Simulation summary

We ran HSE on tetragonal Ba₂Pd [#139] and found that its cell volume per atom is 40.9 Å³ per atom. We ran r²SCAN+D3(BJ) on trigonal Se [#152] (at 6 GPa) and found that its cell volume per atom is 22.0 Å³ per atom. Measurements on Se (P3221) at ambient pressure find a volume of 27.10 Å³/atom (diffraction). We ran HSE on orthorhombic Ta₂Mn₂Ir₃Rh [#69] and found that its cell volume per atom is 15.0 Å³ per atom. When tetragonal TiTaRu₄Al₂ [#123] is calculated with PET-OMAD-S (machine-learned potential), the cell volume per atom is 14.0 Å³ per atom. When monoclinic Si₂GeGa [#8] is calculated with PET-OMAD-S (machine-learned potential) (remark: doubtful: it relaxed to a cell whose proportions differ from the given one's by over 8%), the cell volume per atom is 18.1 Å³ per atom. When ZnV2Ga4 [I4/mmm] is calculated with GGA-PBEsol, the cell volume per atom is 15.1 Å³ per atom. We ran r²SCAN on BaAgO2 [P4/mmm] and found that its cell volume per atom is 16.7 Å³ per atom. We ran rSCAN on orthorhombic Ti₂IrGe₅ [#21] and found that its cell volume per atom is 15.6 Å³ per atom. We ran r²SCAN+SOC on hexagonal Pd₂Te [#194] and found that its cell volume per atom is 19.5 Å³ per atom. We ran r²SCAN on rhombohedral CaSrSeTe [#160] and found that its cell volume per atom is 31.6 Å³ per atom. We ran HSE on cubic Mg₆Tl₂N [#225] and found that its cell volume per atom is 19.5 Å³ per atom. When cubic ordered W₃Ge₀.₅Si₀.₅ [#200] is calculated with DFT-LDA, the cell volume per atom is 14.7 Å³ per atom.